Calculated properties

Formula, Space group, Case, Theory, Remark, Result, experiment
MgZnSi₂O₆, C2/c, -, PBE+U, -, calculated smallest direct gap 4.469 eV, -
TiYAl₂O₆, P4/mmm, -, PBEsol, -, density of states within about 0.2 eV of the Fermi level 0.275 states/eV per atom; spin polarisation near the Fermi level 99.88 %; largest spin moment on one atom 1.014 μB, -
titanium dioxide (TiO₂), P6₂22, -, PBEsol, -, volume 19.7 Å³ per atom, "TiO2 (P42/mnm): volume = 10.39 Å³/atom (300 K, diffraction)"
Sn₅S₇Se₃, P3m1, -, optB88-vdW, -, hole mass (harmonic mean over directions) 0.581 m_e, -
α-aluminum fluoride, R-3c, using the GaF₃ cell parameters, PBEsol, -, elastic constant C33 155.9 GPa; elastic constant C44 80.58 GPa; Poisson's ratio (Hill average) -0.218; longitudinal speed of sound in a polycrystal 5.859 km/s; transverse speed of sound in a polycrystal 4.499 km/s; elastic Debye temperature 628.9 K, -
HP3-silicon disulfide, -, (001) plane strained biaxially by +1.5%, PBEsol, without LO-TO splitting, highest zone-center phonon 542 cm⁻¹, "unstrained SiS2 (bulk chain structure of edge-sharing tetrahedra, Ibam): highest zone-centre phonon = 630 cm⁻¹ (Raman)"
InGa2N3, Cmc21, -, PBEsol, -, volume 12.6 Å³ per atom, -
Tl₂InCl₃, Cmmm, using the Tl₂InBr₃ cell parameters, PBEsol, -, mean distance to the nearest neighbour 3.362 Å; mean distance from the Cl site to its 8 nearest neighbours 3.377 Å, -
magnesium telluride (MgTe), F-43m, -, HSE06@PBE, -, calculated smallest direct gap 3.088 eV, band gap = 3.5 eV (quoted in the Experimental column of Table 1)
RbFeH₄, P4/mmm, -, PBEsol, not the ground state, density 3.661 g/cm³; mean distance to the nearest neighbour 1.811 Å; lattice constant a 3.419 Å; lattice constant c 5.638 Å; mean distance from the H site to its first shell of neighbours 1.665 Å, -
Cu₂Cd₃P₁₀, R3m, uniaxial [1-100] strain of -0.5%, PBE, -, calculated band gap 0.88 eV, -
NaCu3O2, R-3m, -, TPSS, -, volume 14.8 Å³ per atom, -
BiCuSO, P4/nmm, using the BiCuSeO cell parameters, LDA, doubtful: the gap is so narrow that the bands may be inverted, hole mass (harmonic mean over directions) 0.748 m_e, -
SrMnCO2, Pmmm, -, PET-OMat-S (machine-learned potential), -, shear modulus (Hill average) 55.17 GPa; Young's modulus (Hill average) 142.7 GPa; Poisson's ratio (Hill average) 0.293; longitudinal speed of sound in a polycrystal 6.189 km/s; transverse speed of sound in a polycrystal 3.346 km/s; elastic Debye temperature 478.1 K, -
Hf₂Zr₃O₁₀, I4/mmm, "+3.6% equibiaxial strain in (001), other strain components zero", PBEsol, -, electron effective mass 0.83 electron masses, -
In₂CH₂, I-4m2, using the Y₂CH₂ cell parameters, vdW-DF-cx, -, calculated smallest direct gap 0.764 eV, -
Re₅Ni₁₀In₄Sb, R-3m, -, PBE, -, "calculated gap between filled and empty bands at the mesh's k-points, which can be wider than the band gap (0 if under 0.1 eV) 0.00 eV", -
LiBiZr₂S₆, Pmm2, -, MACE-MPA-0+D3(BJ) (machine-learned potential), -, volume 25.5 Å³ per atom, -
HfZr₂TiO₈, P-4m2, -, PBEsol, -, calculated band gap 2.28 eV, -
InGaAlAs₃, P3m1, -, LDA, doubtful: it includes the strain energy of another functional's geometry, formation energy -0.32 eV per atom, -
LaYAl₂O₆, I-42m, (001) plane strained biaxially by -1.2%, PBEsol, -, "energy relative to the unstrained cell 3.531 meV/atom; mean in-plane stress, positive in tension -4.479 GPa", -
Y₂Sc₂Al₃N₇, R-3m, +1.8% [1-100]/[0001] shear strain, PET-MAD-S 1.6 (machine-learned potential), -, energy relative to the unstrained cell 1.537 meV/atom; shear stress 2.513 GPa, -
Zn₃SeTe₂, I-4m2, -, PBEsol, -, electron effective mass 0.08 electron masses, -
MgZn2-type CaCd₂, -, -, revPBE, -, bulk modulus 41 GPa, -